DFT results

orthorhombic nickel monogermanide (space group Pnma), (010) facet, slab thickness = 5.1 Å by LDA -> work function Φ 4.75 eV
MgSc2Au2 (space group P4/mbm), (100) facet, slab thickness = 15.3 Å by MS-B86bl -> work function Φ 3.35 eV
ZnInGa, slab model of the (001) surface, thickness: approx. 12 Å, indexing: ordered cell, substitution: Cd for outermost Ga by PBEsol -> work function Φ 3.88 eV
C40 TiSi2 (space group P6222), (11-20) surface, 6.2 Å film by HSE06 -> work function Φ 4.08 eV; vs expt.: TiSi2 (Fddd): work function 4.53 eV (photoemission in ultrahigh vacuum)
Au5Ag4Ge (space group P4/mmm), (110) facet, slab thickness = 8.2 Å by PBEsol -> work function Φ 4.74 eV
PdAu3Sn6 (space group P3m1), (11-20) facet, slab thickness = 9.0 Å by HSE06 -> work function Φ 4.45 eV
ZrAuZn2 (space group F-43m), (110) facet, slab thickness = 6.8 Å by PBEsol -> work function Φ 4.27 eV
HfPd4In3 (space group I4/mmm), (100) facet, slab thickness = 4.6 Å by PBEsol -> work function Φ 4.53 eV
Ca6ZnAl (space group I4/mmm), (100) facet, slab thickness = 13.2 Å by WC -> work function Φ 1.97 eV
Os2B3 (space group P63/mmc), (10-10) facet, slab thickness = 7.6 Å by r²SCAN -> work function Φ 5.21 eV
Rh3Cu (space group R-3m), (11-20) surface, 5.3 Å film by LDA -> work function Φ 4.86 eV
Zr3CP (space group Cmcm), (100) surface, 3.4 Å film by r²SCAN -> work function Φ 3.07 eV
NbW2Mo2S10 (space group Cm), freestanding sheet, thickness of 2 layers by rVV10 -> work function Φ 5.94 eV
La2Sc2BiSb (space group I4mm), (100) facet, slab thickness = 4.5 Å by r²SCAN -> work function Φ 3.13 eV
V7Mo2 (space group C2/m), (100) facet, slab thickness = 17.9 Å by HSE06 -> work function Φ 3.72 eV
iridium monosilicide (IrSi) (space group P21/c), (100) facet, slab thickness = 16.8 Å by HISS -> work function Φ 5.18 eV; vs expt.: IrSi (Pnma): work function 5.08 eV (photoemission in UHV)